Simulation summary

MACE-MPA-0 (machine-learned potential) gives Ta4Ga3Al in Pmm2 (+1% uniaxial strain along [001]) a total energy per atom referenced to zero strain of 0.862 meV atom⁻¹ and a uniaxial stress (tension positive) of 1.662 GPa.

In the lab, Sn (Fd-3m) at ambient pressure shows a band gap of 0 eV (at an unstated temperature). HSE03 gives bcc Sn in Im-3m (at p = 1.5 GPa) a calculated band gap of 0.00 eV.

r2SCAN predicts that I4RbTl3 in Cmmm has a formation energy per atom of -1.11 eV/atom.

WC gives C2TaV2 in R-3m an electronic DOS in a window of about ±0.2 eV centered on the Fermi energy of 0.536 states/eV per atom.